First-principles data

crystal, symmetry, case, functional, remark, result, lab value
Ti2MoPd, "P4/mmm, no. 123", -, MACE-MPA-0 (machine-learned potential), -, heat of formation -0.43 eV/atom, -
Cs4CdBi2Cl12, R-3m, -, MS0, -, average electron effective mass 0.61 m_e, -
B4NP2Sb, "Pmm2, no. 25", -, HSE06, doubtful: it includes the strain energy of another functional's geometry, heat of formation 0.10 eV/atom, -
CdZn3SnO6, "R3m, no. 160", under +6.75% shear between [1-100] and [0001], SevenNet-0 (machine-learned potential), -, E_strained − E_unstrained 5.835 meV per atom; shearing stress 2.124 GPa, -
Sc4SbTe3, Pmm2, -, PBEsol, -, atomic volume 24.8 Å3/atom, -
Zr3O, "P-31c, no. 163", lattice fixed to that of Ti3O, r2SCAN, -, "near-Fermi-level density of states (DOS, window half-width ≈ 0.4 eV) 0.413 states/eV per atom", -
CaHgPH, "R-3m, no. 166", -, PBEsol, without LO-TO splitting, top zone-centre optical mode 1185 cm-1, -
ruthenium tetraoxide, "C2/c, no. 15", +1% (001) biaxial strain, BEEF-vdW, -, atomic volume 18.3 Å3/atom, -
CaPS3, "R-3, no. 148", -, HSE06+D3, -, calculated energy gap 3.90 eV, -
Ni5Cu3, "Cmmm, no. 65", -, HSE06, doubtful: it relaxed to a cell whose proportions differ from the given one's by over 8%, heat of formation -0.01 eV/atom, -
Pb3ZrHf2O9, "Cm, no. 8", -, r2SCAN, -, average distance from the Hf site to the atoms in its nearest-neighbour shell 2.078 Å, -
C31H19N3, "Cc, no. 9", "(001) biaxial strain, ε_∥ = -1.5%, ε_⊥ = 0", rVV10, -, ⟨d_NN⟩ 1.168 Å; distance from nitrogen to the closest atom in its first coordination shell 1.165 Å; longest N bond length in the first coordination shell 1.419 Å, -
LaPb, Pm-3m, -, HSEsol+SOC, doubtful: the cell is unstable against strain in DFT, elastic constant C11 10.26 GPa; elastic constant C12 78.43 GPa; elastic constant C44 -6.58 GPa, -
WTiSn2Te8, C2/m, -, PET-OMAD-S (machine-learned potential), -, Voigt–Reuss–Hill shear modulus 8.61 GPa; Young's modulus (Voigt–Reuss–Hill average) 22.60 GPa; Poisson's ratio (Hill) 0.313; longitudinal wave speed c_L in a polycrystal 2.158 km s⁻¹; transverse wave speed c_T in a polycrystalline solid 1.126 km s⁻¹; Debye temperature from elastic wave velocities 120.2 K, -
MnCo2Al3, "P4/mmm, no. 123", -, HSE06, doubtful, heat of formation -0.39 eV/atom, -
EuCo4P3, "P4/mmm, no. 123", lattice fixed to that of EuCu4P3, PBEsol, -, net magnetization 0.97 μ_B/atom, -
carbon diselenide, "P4_2/mnm, no. 136", at 2 gigapascals, r2SCAN0, -, calculated energy gap 3.31 eV, -
RuCo6Ag3, P3m1, +1.2% uniaxial strain along [1-100], PBEsol, -, mean transverse normal strain -0.362 %, -
Y3Cu4Ge4, "Immm, no. 71", under uniaxial strain of +1.5% in the [001] direction, r2SCAN, -, a-axis length 4.177 Å; lattice constant b 6.602 Å; c 14.08 Å; theoretical density 6.938 g/cm3; ⟨d_NN⟩ 2.625 Å; distance from copper to the closest atom in its first coordination shell 2.487 Å, -
Hg2Mg4SeTe5, "P3m1, no. 156", -, HSE06, -, atomic volume 33.0 Å3/atom, -
IrNiCu2, C2/m, -, PBEsol, -, bulk modulus K 234 GPa, -
Au7In2Ga2, C2/m, -1.5% biaxial strain in the (001) plane, PBEsol, -, atomic volume 19.3 Å3/atom, -
NbZrSTe3, "P3m1, no. 156", -, vdW-DF3-opt2, -, "near-Fermi-level density of states (DOS, window half-width ≈ 0.2 eV) 0.720 states/eV per atom", -
TiAu4, I4/m, "+1.5% uniaxial strain along [100], other dimensions held", PET-OMAD-S (machine-learned potential), -, E_strained − E_unstrained 2.312 meV per atom; longitudinal stress in uniaxial tension (+) or compression (−) 2.949 GPa, -
2H-tungsten(IV) selenide, -, under +2.25% shear between [1-100] and [11-20], HSE06, -, strong-absorption onset (α = 10 μm⁻¹) 2.188 eV; R(589 nm) 38.24 %; real refractive index (589 nm) 4.225; extinction coefficient at 589 nm 0.257; real refractive index (193 nm) 2.451; extinction coefficient at 193 nm 2.705, unstrained WSe2 (P63/mmc): refractive index 4.5
B4P3As, "R3m, no. 160", -, GFN1-xTB (tight binding), -, bulk modulus K 161 GPa, -
Sn2GeSiO8, "I-4, no. 82", -, r2SCAN, -, theoretical density 6.401 g/cm3; ⟨d_NN⟩ 1.778 Å; a-axis length 4.746 Å; c 10.74 Å, -
PdCoSi4, "R-3m, no. 166", -, MACE-MPA-0 (machine-learned potential), -, atomic volume 14.5 Å3/atom, -
Cd5Mg3Se6Te2, "R3m, no. 160", -, PBEsol, -, atomic volume 28.9 Å3/atom, -
Zr5Ni4Al, "P4/m, no. 83", "+1.6% [110] uniaxial strain, lateral dimensions fixed", r2SCAN, -, "near-Fermi-level density of states (DOS, window half-width ≈ 0.2 eV) 0.622 states/eV per atom; E_strained − E_unstrained 2.687 meV per atom; longitudinal stress in uniaxial tension (+) or compression (−) 3.345 GPa", -
CuSiO3, Pmma, -1.6% biaxial strain in the (001) plane, rev-vdW-DF2, not the ground state, atomic volume 11.5 Å3/atom, unstrained CuSiO3 (R-3): volume 15.50 Å³/atom (diffraction)
CrCo2PdN, P4/mmm, +2.4% uniaxial strain along [001], MS1, -, calculated energy gap 0.00 eV, -